First-principles data

| compound | space group | theory | mean atomic volume [Å³ per atom] | experiment |
|---|---|---|---|---|
| Na3Ni2GaO6 | C2/m | r2SCAN+U | 10.0 | - |
| La3Au8Sn3 | C2/m | r2SCAN | 22.9 | - |
| Co2Sn3S3 | R-3 | r2SCAN | 18.8 | - |
| Sc2Cr2C3 | C2/m | r2SCAN | 11.8 | - |
| C12H16FeN2O8 | C2/m | r2SCAN+rVV10 | 8.8 | volume = 9.48 Å³/atom (293 K, diffraction) |
| SrPt2SnSb | P21/m | r2SCAN | 23.1 | - |
| SnSb4Se7 | P21/m | r2SCAN+rVV10 | 27.9 | - |
| Ti5MoCo4 | P4/mmm | r2SCAN | 13.8 | - |
| Eu3Ni13B2 | P6/mmm | r2SCAN | 12.9 | - |
| C11H14ClNOS | P21 | r2SCAN+rVV10 | 9.9 | - |
| NaSrZn2F8 | I-4 | r2SCAN | 13.6 | - |
| Ra2Ti6O11N2 | Cm | r2SCAN | 13.1 | - |
| CaHf(AsO4)2 | C2/m | r2SCAN | 14.0 | - |
| CsPbHgCl5 | C2/c | r2SCAN+rVV10 | 34.2 | - |
| Hf2Fe3Si4 | Cmce | r2SCAN | 13.4 | - |
| Y3Pd | Pnma | r2SCAN | 28.3 | - |
| Fr2RbCmF6 | Fm-3m | r2SCAN | 24.1 | - |
| Cu4ZnAl3 | Pmma | r2SCAN | 12.8 | - |
| V5W2Cr | I4/mmm | r2SCAN | 13.7 | - |
| K2AcNpTe4 | P2/m | r2SCAN+rVV10 | 38.8 | - |
| Ag2HfTi2S6 | P-31m | r2SCAN | 19.4 | - |
| Ni5Al3 | Pbam | r2SCAN | 11.3 | - |
| Ca5MnP4 | Cm | r2SCAN | 24.2 | - |
| K3Sc2MoO6 | C2/m | r2SCAN+U | 13.7 | - |